DFT results

rSCAN run on CsInTe3 (P2_1/c, No. 14) (remark: doubtful: it includes the strain energy of another functional's geometry) finished: formation enthalpy = -0.68 eV per atom
GGA-PBE run on HfTaNbC3 (I4mm), (110) surface, 4.5 Å film finished: N(E) within ~0.2 eV of E_F = 0.394 states/eV per atom
HSE run on ordered Hf0.75Ti0.25S2, 2D sheet finished: electron affinity = 5.15 eV
PET-MAD-S 1.6+D3(BJ) (machine-learned potential) run on 1T-HfSe2, 2D sheet, 2-layer stack finished: energy of cleavage = 0.34 J/m^2
HSE run on Ga2TeSe (P-3m1), sheet, 3 layers (remark: doubtful) finished: ionization energy = 5.19 eV
optB88-vdW run on ordered Al0.5In0.5N (R3m, No. 160), neutral vacancy on the N sublattice (V(N)) (next to 1 Al and 3 In), 28-atom simulation cell, with respect to the elemental phases (remark: doubtful: it includes the strain energy of another functional's geometry) finished: formation energy E_f = 2.04 eV
HSE06@PBE run on cinnabar HgTe (P3121), (10-10) surface, 14.3 Å film finished: ionization energy = 5.18 eV [experiment: HgTe (F-43m): ionisation energy = 5.5 eV (photoelectric threshold)]
r²SCAN run on Ti2WMoSi4 (Pmm2), neutral W-on-Ti antisite (next to 4 Mo, 6 Si and 2 Ti), 32-atom cell, from the pure elements finished: formation energy E_f = 1.36 eV
GGA-PBE run on FePt2Hg(110) (P4/mmm, No. 123), 8.1 Å thick film finished: surface formation energy = 1.28 J/m^2
GGA-PBEsol run on α-ThSiO4 finished: average volume per atom = 13.4 Å³/atom [experiment: volume = 13.45 Å³/atom (diffraction)]
LDA run on MoSeTe (R3m, No. 160), 2D sheet, 2-layer stack (remark: doubtful) finished: electron affinity = 4.86 eV
GGA-PBEsol run on WSiC2(11-20) (P6_3mc, No. 186), 7.7 Å thick film finished: vacuum work function = 4.74 eV
HSE03 run on Sc2TiSiO7(010) (Cm, No. 8), 13.0 Å thick film finished: electron affinity = 1.82 eV
GGA-PBE run on Mn3Sn(0001) (P6_3/mmc, No. 194), 8.5 Å thick film finished: vacuum work function = 4.40 eV
WC run on BaH2 (Pnma), (100) surface, 16.6 Å film finished: calculated direct gap E_g,dir = 2.987 eV
GGA-PBEsol run on CoFe, (110) thin film, ~10 Å thick, outermost Fe replaced by Ag finished: vacuum work function = 4.87 eV